{"compound": "Al4Sb3P", "space_group": "P-43m", "method": "PET-MAD-S 1.6+D3(BJ) (machine-learned potential)", "lattice thermal conductivity (κ_xx + κ_yy + κ_zz)/3 at 300 K [W/(m·K)]": 32.95, "orientation-averaged phonon thermal conductivity at 300 K for isotopically pure material [W/(m·K)]": 33.88}
{"compound": "KZnAs", "space_group": "#194", "method": "PET-OMAD-S (machine-learned potential)", "K_0 [GPa]": 36}
{"compound": "CuAu-ordered Ga2PAs", "method": "DFT-LDA", "cell volume per atom [Å^3/atom]": 21.2}
{"compound": "TaW2", "space_group": "#139", "method": "DFT (PBEsol)", "c13 [GPa]": 192.5, "c33 [GPa]": 455.2, "c44 [GPa]": 123.2, "VRH Poisson's ratio": 0.303, "isotropic aggregate V_P [km/s]": 4.950, "transverse acoustic velocity v_T in polycrystalline form [km/s]": 2.632}
{"compound": "matlockite-type CaFCl", "system": "-3% biaxial strain in the (001) plane", "method": "PET-OMat-S (machine-learned potential)", "lattice thermal conductivity (κ_xx + κ_yy + κ_zz)/3 at 300 K [W/(m·K)]": 3.357, "300 K lattice thermal conductivity (LTC) transverse to the c axis [W/(m·K)]": 4.333, "lattice contribution to the c-axis thermal conductivity at 300 K [W/(m·K)]": 1.406, "orientation-averaged phonon thermal conductivity at 300 K for isotopically pure material [W/(m·K)]": 3.381}
{"compound": "L10 TiGa", "space_group": "P4/mmm", "method": "PET-OMAD-S (machine-learned potential)", "cell volume per atom [Å^3/atom]": 15.1}
{"compound": "zinc-blende AlAs", "space_group": "F-43m", "system": "on the lattice of GaAs", "method": "HSE06@PBE", "computed band-gap energy [eV]": 2.09, "experiment": "unstrained AlAs (cubic, F-43m): band gap = 2.16 eV (indirect)"}
{"compound": "TiNb3", "space_group": "#123", "system": "on the lattice of TiW3", "method": "DFT (PBE)", "density of states within about 0.2 eV of the Fermi energy [states/eV per atom]": 1.533, "mean Fermi speed [10⁵ m/s]": 4.221}
{"compound": "D022 TiAl3", "space_group": "I4/mmm", "system": "at 6 GPa", "method": "DFT-LDA", "density of states within about 0.2 eV of the Fermi energy [states/eV per atom]": 0.418, "mean Fermi speed [10⁵ m/s]": 4.680}
{"compound": "InGaSbP3", "space_group": "P3m1", "method": "HSE03", "computed band-gap energy [eV]": 0.00}
{"compound": "cubic perovskite KTaO3", "system": "+1.5% biaxial strain in the (001) plane", "method": "DFT-LDA", "computed lowest direct bandgap [eV]": 2.624, "experiment": "unstrained KTaO3 (Pm-3m): smallest direct gap = 4.15 eV (295 K, spectroscopic ellipsometry)"}
{"compound": "w-BN", "space_group": "#186", "system": "+0.75% shear strain between [11-20] and [0001]", "method": "SCAN", "CBM effective mass [mₑ]": 0.41}
{"compound": "Co2ZrSi2", "space_group": "#139", "method": "DFT-LDA", "cell volume per atom [Å^3/atom]": 12.9}
{"compound": "MgHgS2", "space_group": "#115", "method": "DFT (PBE)", "CBM effective mass [mₑ]": 0.15}
{"compound": "InAlN2", "space_group": "#156", "method": "DFT (PBEsol)", "arithmetic mean of the Voigt and Reuss shear moduli [GPa]": 76.04, "E_VRH [GPa]": 197.3, "c11 [GPa]": 263.9, "c12 [GPa]": 109.6, "c13 [GPa]": 96.28}
{"compound": "TiW2", "space_group": "#164", "method": "DFT (PBEsol)", "density of states within about 0.2 eV of the Fermi energy [states/eV per atom]": 1.034, "mean Fermi speed [10⁵ m/s]": 3.826, "ħω_p (directional average) [eV]": 6.076, "Drude plasma frequency for light polarized in the basal plane [eV]": 6.181, "Drude plasma energy ħω_p along the c axis [eV]": 5.861, "direction-averaged resistivity scaling figure of merit (ρ_0λ) [10⁻¹⁶ Ω m²]": 6.664}
{"compound": "AuGaPAs", "space_group": "#156", "method": "SevenNet-0 (machine-learned potential)", "remark": "doubtful: it relaxed to a cell whose proportions differ from the given one's by over 8%", "c44 [GPa]": 11.63, "VRH Poisson's ratio": 0.410, "isotropic aggregate V_P [km/s]": 3.705, "transverse acoustic velocity v_T in polycrystalline form [km/s]": 1.444, "Debye temperature from elastic constants [K]": 171.8}
{"compound": "NbTa3", "space_group": "#123", "system": "on the lattice of NbMo3", "method": "r2SCAN meta-GGA", "density of states within about 0.2 eV of the Fermi energy [states/eV per atom]": 1.206, "mean Fermi speed [10⁵ m/s]": 5.906, "ħω_p (directional average) [eV]": 9.605, "Drude plasma frequency for light polarized in the basal plane [eV]": 9.547, "Drude plasma energy ħω_p along the c axis [eV]": 9.718, "direction-averaged resistivity scaling figure of merit (ρ_0λ) [10⁻¹⁶ Ω m²]": 3.990}
{"compound": "InAlP2", "space_group": "#156", "method": "DFT (PBEsol)", "transverse acoustic velocity v_T in polycrystalline form [km/s]": 3.157, "Debye temperature from elastic constants [K]": 369.8}
{"compound": "GeSi3", "space_group": "#156", "system": "-1% uniaxial strain along [0001]", "method": "DFT (PBE)", "m_h* (harmonic average over directions) [mₑ]": 0.208}
{"compound": "PtIn2", "space_group": "#225", "method": "DFT (PBEsol)", "cell volume per atom [Å^3/atom]": 21.6, "experiment": "volume = 21.48 Å³/atom (diffraction)"}
{"compound": "cubic perovskite CsCaF3", "space_group": "Pm-3m", "method": "DFT-LDA", "cell volume per atom [Å^3/atom]": 17.4}
{"compound": "LiGaO2", "space_group": "I41/amd", "method": "DFT (PBEsol)", "cell volume per atom [Å^3/atom]": 8.7, "experiment": "LiGaO2 (Pna21): volume = 10.75 Å³/atom (diffraction)"}
{"compound": "gamma-TiAl", "space_group": "P4/mmm", "system": "+1.5% biaxial strain in the (001) plane", "method": "EAM (force field)", "cell volume per atom [Å^3/atom]": 17.0}
{"compound": "VMoC", "space_group": "#156", "method": "PET-OMat-S (machine-learned potential)", "lowest zone-centre optic mode frequency (negative when imaginary) [cm-1]": 199.2}
{"compound": "NaNSiO", "space_group": "#160", "method": "DFT (PBEsol)", "remark": "without LO-TO splitting", "highest phonon wavenumber at q = 0 (without LO–TO splitting) [cm-1]": 1314}
{"compound": "2H-SiC", "system": "at 2 GPa", "method": "DFT (PBEsol)", "K_0 [GPa]": 231, "experiment": "SiC (phase not stated) at ambient pressure: bulk modulus = 214 GPa (ceramic, armour-grade tile, density 3.155 g/cm3, ultrasonic)"}
{"compound": "theta-TaN", "space_group": "P-6m2", "system": "at 6 GPa", "method": "r2SCAN meta-GGA", "density of states within about 0.2 eV of the Fermi energy [states/eV per atom]": 0.026}
{"compound": "anatase TiO2", "space_group": "#141", "system": "+1.5% biaxial strain in the (110) plane", "method": "GFN1-xTB (tight binding)", "computed band-gap energy [eV]": 1.72, "experiment": "unstrained TiO2 (anatase, I41/amd): band gap = 3.23 eV"}
{"compound": "AgCuS", "space_group": "#63", "method": "DFT-LDA", "remark": "doubtful: it relaxed to a cell whose proportions differ from the given one's by over 8%", "cell volume per atom [Å^3/atom]": 16.2, "experiment": "volume = 18.00 Å³/atom (diffraction)"}
{"compound": "TaWMo2", "space_group": "Fm-3m", "method": "DFT (PBE)", "density of states within about 0.2 eV of the Fermi energy [states/eV per atom]": 0.454, "mean Fermi speed [10⁵ m/s]": 7.372}
{"compound": "TiWCN", "space_group": "P4/mmm", "method": "MACE-MPA-0 (machine-learned potential)", "E_f [eV/atom]": -0.61}